- YSc2N3 [P-3m1], (10-10) surface, 5.6 Å film: PET-OMat-S (machine-learned potential) surface energy γ 2.7 J/m2
- AgSe [C2/c], (010) surface, 6.2 Å film: DFT-PBE (remark: doubtful: it includes the strain energy of another functional's geometry) surface energy γ 0.6 J/m2
- Ru4GeP [P4mm]: revTPSS mean density of states in a window of roughly ±0.4 eV centred on EF 0.935 states/eV per atom
- wurtzite ZnO [P63mc]: DFT-PBEsol atomic volume 12 Å^3/atom [measured: volume 11.80 Å³/atom (diffraction)]
- CdBiS2Br [C2/m], (110) slab, 7.8 Å film: DFT-PBE surface energy γ 0.2 J/m2
- vanadium cadmium mercury germanide V12CdHgGe2 [Fm-3]: PET-OMAD-S (machine-learned potential) enthalpy of formation -0.1 eV atom⁻¹
- ordered Sc0.75In0.25N [P4/mmm], V_Sc× (site 2 of 2), 32-atom cell: DFT-PBE calculated maximum gap around the Fermi energy 0.776 eV, calculated HOMO-LUMO gap 0.000 eV
- zincblende ZnSe [F-43m], (110) slab, 12.2 Å film: DFT-PBE VBM depth below vacuum 5.7 eV [measured: ionisation energy 6.82 eV ((110) face)]